First-principles data

crystal, symmetry, system, lab value, method, remark, result
trigonal Zn2SSe (11-20), P3m1, slab thickness = 3.9 Å, -, GGA-PBE, -, surface formation energy 0.23 J/m^2
C15 TaV2, -, -, -, r²SCAN, doubtful, density of electronic states g(E) within roughly 0.4 eV on either side of the Fermi level 0.994 states/eV per atom
trigonal CdZnSSe, P3m1, "neutral Se vacancy (next to 3 Cd and 1 Zn), 32 atoms per supercell, pure elements as reference", -, SevenNet-l3i5 (machine-learned potential), -, formation energy 2.18 eV
orthorhombic SiCO4 (110), C2221, slab thickness = 13.3 Å, -, HSE06@PBE, -, conduction band minimum below the vacuum level 4.90 eV
tetragonal Nb3Mo3N4, P4mm, -, -, SevenNet-0 (machine-learned potential), -, second-order elastic constant C44 13.34 GPa
monoclinic Co3Ni2Si10, C2/m, -, -, GGA-PBEsol, -, density of electronic states g(E) within roughly 0.4 eV on either side of the Fermi level 0.224 states/eV per atom
monoclinic yttrium orthoniobate (001), P2/c, slab thickness = 5.3 Å, "YNbO4 (C2/c): optical gap = 4.4 eV (at an unstated temperature, from Tauc plots of transmittance, on a single crystal)", PBE0@PBE, -, computed VBM–CBM gap 6.82 eV
PbSb2Te4, -, "Al-for-Pb substitution in a sheet, site fraction 1/4", -, MS2, "doubtful: the moment doesn't fit the electron count, so bands are partly filled on this k-mesh", computed largest energy gap near the Fermi level 0.367 eV; computed HOMO-LUMO gap 0.000 eV
MoSn2S6, R-3, "sheet, 2 layers", -, DFT-LDA, "doubtful: the cells may differ in a second way, such as a distortion that only some of them made, so their differences needn't come from the stated change", cleavage energy 0.16 J/m^2
MgZnO2, R-3m, "(11-20) surface, 7.6 Å film", -, GGA-PBE, -, surface formation energy 1.70 J/m^2
rhombohedral chromium silicon tritelluride, R-3, -, "ordered moment = 2.86 μB (layered rhombohedral, single crystal, for Cr, 2 K, dc magnetization)", GGA-PBE, -, maximum local spin moment 2.900 Bohr magnetons
monoclinic TeSeO6, P21/c, -, -, GGA-PBEsol, doubtful: it includes the strain energy of another functional's geometry, ΔH_f -0.58 eV atom⁻¹
orthorhombic lead zirconate titanate 50/50, Amm2, "neutral Li interstitial defect, 30-atom supercell", -, GGA-PBE, -, maximum change in position of a host atom 0.311 Å
monoclinic Os3Sn15O14, Cm, "neutral Sn vacancy (site 5 of 11), 32 atoms per supercell, pure elements as reference", -, GGA-PBEsol, doubtful, formation energy 5.14 eV
trigonal Nb4Se7Te, P3m1, "neutral Se vacancy (site 5 of 7), 36-atom supercell", -, PBE+D3(BJ), -, average outward displacement of the defect's nearest neighbors 0.281 Å; maximum change in position of a host atom 0.660 Å
MgZnGe2O6, R3, -, -, r2SCAN0, -, computed largest energy gap near the Fermi level 6.250 eV; computed HOMO-LUMO gap 6.250 eV
TiPdSi2, Pmc21, "(010) surface, 4.8 Å film", -, AM05, -, IP 4.55 eV
Ni3Sn, P63/mmc, "(0001) surface, 10.6 Å film", -, GGA-PBE, -, average nearest-neighbour interatomic distance 2.553 Å; z_max − z_min of the slab's atomic positions 8.857 Å; minimum interatomic distance 2.515 Å
monoclinic WTeSe, Pm, "two-dimensional (2D) nanosheet, 3L", -, PBE+D3(BJ), doubtful, workfunction 4.59 eV
orthorhombic In2Ga4P3Sb3, Pmm2, -, -, r2SCAN+D4, -, density of electronic states g(E) within roughly 0.4 eV on either side of the Fermi level 0.027 states/eV per atom
tetragonal In2AlNSb2 (100), I-4m2, slab thickness = 6.2 Å, -, GGA-PBEsol, -, workfunction 4.60 eV
tetragonal TeSe (110), P4/mmm, slab thickness = 11.6 Å, -, PBE+D4, -, workfunction 4.57 eV
In2Si2O7, C2/m, -, "density = 5112 kg/m³, a = 6.626, b = 8.604, c = 4.707 Å (single crystal, 300 K, single-crystal X-ray diffraction, on the paper's own axes)", GGA-PBEsol, -, volumetric mass density 4.981 g/cc; average nearest-neighbour interatomic distance 1.724 Å; cell parameter a 6.634 Å; b-axis length 8.659 Å; length of lattice vector c 4.731 Å; β (conventional cell) 102.6 °
tetragonal MnNbO4 (100), I-4m2, slab thickness = 5.9 Å, -, GGA-PBE, -, density of electronic states g(E) within roughly 0.2 eV on either side of the Fermi level 0.142 states/eV per atom; spin polarisation of the electronic states near the Fermi level 99.96 %
trigonal HfSTe, P3m1, "Bi-for-Te substitution, site fraction 1/9", -, optB88-vdW, -, density of electronic states g(E) within roughly 0.4 eV on either side of the Fermi level 0.277 states/eV per atom
trigonal Mo4S4Se3Te, P3m1, "neutral antisite Se on the S sublattice (site 4 of 4), 36 atoms per supercell, pure elements as reference", -, PBE+D3(BJ), -, formation energy 0.44 eV
monoclinic Mo4S3Se3Te2, Pm, -, -, B3LYP, -, computed largest energy gap near the Fermi level 1.454 eV; computed HOMO-LUMO gap 1.454 eV
rhombohedral Al3GaO6, R-3, -, -, GGA-PBE, doubtful: it includes the strain energy of another functional's geometry, ΔH_f -2.68 eV atom⁻¹
ferroelectric lithium metaniobate, R3c, -, "volume = 10.62 Å³/atom (293 K, diffraction)", PET-MAD-S 1.6 (machine-learned potential), -, atomic volume 10.5 Å³/atom
Bi4S3Te3, C2/m, "sheet, 1 layer", -, PBE+D3(BJ), -, average nearest-neighbour interatomic distance 2.852 Å; z_max − z_min of the atomic positions 7.853 Å; cell parameter a 4.165 Å; b-axis length 7.125 Å
tetragonal Cd3S2Se, I-4m2, -, -, r²SCAN, -, cell parameter a 4.218 Å; length of lattice vector c 17.87 Å
LaYO3, P3m1, "(11-20) surface, 3.8 Å film", -, WC, doubtful: it includes the strain energy of another functional's geometry, surface formation energy 1.12 J/m^2